Computed values

In₄AlAs₄Sb (R3m)
functional: PBEsol
lowest optical phonon frequency at Γ (imaginary shown as negative): 30.23 cm-1

Co₂ZnSi₂ (P4/mbm)
functional: PBEsol
volume per atom: 11.4 Å3/atom

BaCa₄Zn (P4/mmm)
functional: optB88-vdW
volume per atom: 38.4 Å3/atom

In4GaAsP4 (R3m)
functional: PET-OMat-S (machine-learned potential)
volume per atom: 25.9 Å3/atom

RuNi₂Al₃ (P4/mmm)
functional: PET-OMat-S (machine-learned potential)
single-crystal elastic constant C44: 106.0 GPa
Poisson's ratio (Voigt–Reuss–Hill average): 0.271
polycrystalline P-wave velocity: 6.605 km s⁻¹
transverse sound velocity v_t of the polycrystalline aggregate: 3.701 km s⁻¹
θ_D from the mean sound velocity: 527.1 K

LaYAgZn (F-43m)
functional: HSE06
volume per atom: 25.9 Å3/atom

TaV₃Ge₂C₂ (P3m1)
functional: MACE-MPA-0 (machine-learned potential)
G_H: 101.5 GPa
E_Hill: 259.1 GPa
single-crystal elastic constant C11: 336.1 GPa
single-crystal elastic constant C12: 120.0 GPa
single-crystal elastic constant C13: 140.4 GPa
single-crystal elastic constant C33: 264.9 GPa

MgGa₂HfO₆ (R3), uniaxially strained by +2.4% along [112̄0]
functional: r2SCAN
lowest optical phonon frequency at Γ (imaginary shown as negative): 140.3 cm-1
average ε_∞: 3.957
direction-averaged n(0): 1.989

WMoIrAl (Pmmm)
functional: LDA
formation enthalpy: -0.27 eV per atom

RaAu2Cl6 (Immm)
functional: r2SCAN
remark: without LO-TO splitting
highest Γ-point phonon frequency: 333 cm-1

RhPt4Au4 (I4/mmm)
functional: PBEsol
volume per atom: 15.7 Å3/atom

AgNbO3 (P4mm)
functional: M06-SX
computed E_g^dir: 3.846 eV
median energy of optical transitions: 8.248 eV
experimental value: AgNbO3 (Pbcm): optical gap = 2.8 eV (roughly, at an unstated temperature, by optical absorption, on a polycrystal)

ScRhPtAu (Pmmm)
functional: PBEsol
volume per atom: 15.6 Å3/atom

PS (C2/c)
functional: HSE06+D3
a-axis length: 10.02 Å
length of lattice vector b: 9.034 Å
c: 9.015 Å
density ρ: 2.109 g cm⁻³
mean nearest-neighbor separation: 2.096 Å
∠(a, c) of the conventional cell: 103.4 °
experimental value: a = 9.771, b = 9.047, c = 8.746 Å (X-ray diffraction, on the paper's own axes), density = 2.22 g/cm³ (α)

Cs₂SeI₄ (I4/mmm)
functional: PBEsol
lowest optical phonon frequency at Γ (imaginary shown as negative): 14.36 cm-1
average ε_∞: 4.054
direction-averaged n(0): 2.014

Cd₃S₂Te (I4̄m2)
functional: PBEsol
formation enthalpy: -0.51 eV per atom